HSE06 hybrid DFT predicts that Tl4MnSnF12 in R-3m (at 8 GPa) has a net magnetization of 0.17 Bohr magnetons per atom.
HSE06 hybrid DFT predicts that MnPd4Ag in P-1 (remark: doubtful: it includes the strain energy of another functional's geometry) has a heat of formation of -0.34 eV/atom.
PBEsol+SOC predicts that Al5 Mn1 Ni2 in I4/mmm has a net magnetization of 0.29 Bohr magnetons per atom.
GGA-PBEsol gives Ba1 Bi1 Ni1 O6 in P312 a heat of formation of -1.22 eV/atom.
r2SCAN-L gives BaCaMnO4 in I4mm (+1.5% uniaxial strain along [001]) a net magnetization of 0.00 Bohr magnetons per atom.
SevenNet-0 (machine-learned potential) predicts that F6 Ir1 Zn1 in R-3 has a compression modulus of 19 GPa.
HSE06 hybrid DFT predicts that P2 Si1 Zr6 in P-62m has a DOS within ~0.2 eV of E_F of 0.235 states/eV per atom.
r2SCAN+D3(BJ) predicts that ε-tellurium(IV) iodide has an average electron effective mass of 1.11 m0.
HSE06 hybrid DFT gives Bi1 In2 Ir1 O8 in Cmmm (ε_biax = -1.6% in the (001) plane) a net magnetization of 0.17 Bohr magnetons per atom.
r2SCAN+D3(BJ) gives Bi2 S2 Se1 in R3m (remark: without LO-TO splitting) a top zone-centre optical mode of 257 1/cm.
PBEsol+DMFT predicts that Cu1 Mn4 Pt2 Zn1 in C222 has a maximum long-time d-shell magnetic moment in the paramagnetic phase of 3.679 Bohr magnetons and a maximum instantaneous local moment of a d shell of 3.808 Bohr magnetons.
r2SCAN meta-GGA predicts that ZrCo3Ge2Si2 in Pm has an average Co-site bond length (first coordination sphere) of 2.480 Å.
DFT-LDA predicts that S4 Te2 V1 Zr2 in Cm has a net magnetization of 0.13 Bohr magnetons per atom.
r2SCAN meta-GGA predicts that delta-TaN in Fm-3m (at 5 GPa) has a cell volume per atom of 10.5 Å3/atom. When TaN (P6/mmm) at ambient pressure is measured, the volume is 11.31 Å³/atom (diffraction).
GGA-PBEsol predicts that Cd1 F6 Mg1 Rb2 in Fm-3m (ε_biax = +1% in the (001) plane) has a calculated smallest direct gap of 4.952 eV.
r2SCAN meta-GGA predicts that C1 O1 V2 in P6_3/mmc has a stiffness matrix element C33 of 465.3 GPa, a stiffness matrix element C44 of 97.87 GPa, an isotropic Poisson ratio (VRH) of 0.317, a polycrystalline longitudinal sound velocity of 8.447 km/s, a transverse wave speed c_T in a polycrystalline solid of 4.375 km/s and a Debye temperature Θ_D from the average sound velocity of 697.5 K.